## trigonal Sc2O3 (scandium(III) oxide) [P-3m1, #164], (0001) surface, d_slab = 11.1 Å
r2SCAN results
CBM depth below vacuum: 2.97 eV

## monoclinic InAlB2Sb4 [Cm, #8]
PBEsol results
calculated energy gap: 0.00 eV

## monoclinic Y3ThP8 [Pm, #6]
PBEsol results
average distance between Th and its 9 nearest neighbours: 2.932 Å
average distance between Y and its 9 nearest neighbours: 2.878 Å

## LiMg2 [P63/mmc], (0001) surface, 7.6 Å film
r²SCAN+D3(BJ) results
remark: doubtful
DOS within ~0.2 eV of E_F: 0.483 states/eV per atom

## fcc copper
PBEsol results
volume: 11.3 A^3/atom
experiment: volume 11.58 Å³/atom (diffraction)

## ZrNCl [R-3m]
LDA (VWN) results
average electron effective mass: 0.87 mₑ

## (001)-oriented tetragonal Nb5CN4 surface [I4/m, #87], d_slab = 8.8 Å
PBE results
average nearest-neighbor distance ⟨d_NN⟩: 2.160 Å
height difference between the highest and lowest nuclei in the film: 7.181 Å
minimum nearest-neighbour distance: 2.107 Å

## monoclinic Ta3VO10 [Pm, #6], fluorine atom occupying an oxygen lattice site (site 1 of 10), with 5% fluorine
PBEsol results
calculated largest gap near E_F: 1.256 eV
calculated occupied-unoccupied gap: 0.043 eV